CoCuAs [F-43m]
functional: optPBE-vdW
cell volume per atom: 14.5 Å³/atom

hexagonal FeGe [P6/mmm], +3% uniaxial strain along [0001]
functional: DFT (PBEsol)
cell volume per atom: 14.1 Å³/atom
experiment: unstrained FeGe (P213): volume 12.89 Å³/atom (diffraction)

KTe [Pbam]
functional: DFT (r2SCAN)
cell volume per atom: 36.1 Å³/atom
experiment: KTe (P63/mmc): volume 42.70 Å³/atom (diffraction)

Nb<sub>5</sub>CN<sub>4</sub> [#166]
functional: DFT (LDA)
cell volume per atom: 10.5 Å³/atom